A 2D sheet of Bi2Sb2Te5Se was studied in HSE06@PBE (remark: doubtful), where its ionization potential equals 5.28 eV.

GeSi3(010) surface in Pmc2_1, orthorhombic (13.4-Å-thick slab passivated with hydrogen) was studied in DFT-PBEsol, where its ionization potential equals 4.36 eV.

Within DFT-r2SCAN, Al2CO(11-20) surface in P-6m2, hexagonal (8.6-Å-thick slab) is found to have an ionization potential of 5.26 eV.

Within PBEsol+D3(BJ), GeSiO4(001) surface in P2_1/c, monoclinic (9.3-Å-thick slab) is found to have an ionization potential of 7.17 eV.

The (101) surface of NaGaTe2 in I4/mcm (15.5 Å film) was studied in DFT (LDA), where its ionization potential equals 5.05 eV.

The (001) surface of SnS2 in Fd-3m (5.2 Å film) was studied in HSE06@PBE, where its ionization potential equals 6.63 eV. When SnS2 (2H polytype, hexagonal layered, P-3m1) is measured, the ionisation energy is 6.44 eV (single crystal, (001) face, 300 K, XPS valence band and secondary electron cut-off).

Within r2SCAN+D4, Al2Ga2SiO8(001) surface in C2/m, monoclinic (14.9-Å-thick slab) is found to have an ionization potential of 6.84 eV.

A 2D sheet of BiSbSe3 in R3m, rhombohedral (2 monolayers) was studied in PBE+D3(BJ) (remark: doubtful), where its ionization potential equals 5.42 eV.

The (001) surface of θ-Al2O3 in C2/m (16.4 Å film) was studied in DFT-PBEsol, where its ionization potential equals 6.63 eV.

monoclinic TaLaO4(001) surface (7.6-Å-thick slab) was studied in DFT-PBEsol, where its ionization potential equals 5.72 eV.

AlIn2N3(010) surface in Imm2, orthorhombic (20.3-Å-thick slab) was studied in DFT-PBE, where its ionization potential equals 5.09 eV.

Within HSE06@PBE, Zn3SeTe2(100) surface in Imm2, orthorhombic (8.4-Å-thick slab) is found to have an ionization potential of 5.88 eV.

Within DFT (LDA), a 2D sheet of MoSSe in P-3m1, trigonal (4 monolayers) is found to have an ionization potential of 4.81 eV.

PbFCl-type BaHCl(100) surface (6.5-Å-thick slab) was studied in HSE06@PBE, where its ionization potential equals 5.17 eV.

Within DFT-r2SCAN, AlGa2As3(11-20) surface in P3m1, trigonal (8.1-Å-thick slab) is found to have an ionization potential of 5.37 eV.

Within DFT-PBE, AlGaP2(11-20) surface in P3m1, trigonal (3.8-Å-thick slab) is found to have an ionization potential of 5.89 eV.